Computed values

crystal; space group; system; functional; remark; result; measured
C2N4O4S3; C2/c; -2% isotropic strain within the (001) plane; HSE06+D3; -; "maximum first-shell bond length around nitrogen 1.563 Å; strain along the (001) plane normal 1.212 %"; -
cubic perovskite silver tantalate; -; -; HSE06; -; volume per atom 12.4 Å³/atom; AgTaO3 (R3c): volume = 12.10 Å³/atom (diffraction)
CoNiAs; P4/nmm; -; PBEsol; -; "density of states N(E) averaged over approximately EF ± 0.2 eV 0.338 states/eV per atom; energy per atom referenced to the P-62m structure -67.58 meV per atom"; -
Be2BO3H; R-3c; +3% isotropic strain within the (0001) plane; WC; -; calculated bandgap 5.90 eV; -
TiNb4Mo5; P4/mmm; -; LDA; doubtful; density of states N(E) averaged over approximately EF ± 0.2 eV 0.851 states/eV per atom; -
Ba2AuS2Br; R-3m; -; vdW-DF; -; harmonic mean of the directional hole effective masses 3.073 m_e; -
Ta2Nb2MoP5; P-6m2; uniaxial strain ε = -2.25% along [11-20]; PET-OMat-S (machine-learned potential); -; volume per atom 15.6 Å³/atom; -
RaMgPH; P3m1; -; HSE06; -; volume per atom 22.6 Å³/atom; -
Ti2TaW6; C2/m; -; PET-OMat-S (machine-learned potential); -; formation energy per atom -0.07 eV/atom; -
Nb2O5; P-1; at 16 GPa; GW (G0W0@HSE06); -; calculated bandgap 3.72 eV; Nb2O5 (amorphous) at ambient pressure: band gap = 3.4 eV
B2 CuTi; -; -; LDA; -; magnetic moment per atom 0.21 μ_B/atom; -
AgCuBi; I4/mmm; -1.2% uniaxial strain along [100]; PET-MAD-S 1.6 (machine-learned potential); -; "total energy per atom referenced to zero strain 0.503 meV per atom; uniaxial stress (+ tensile, − compressive) -0.674 GPa"; -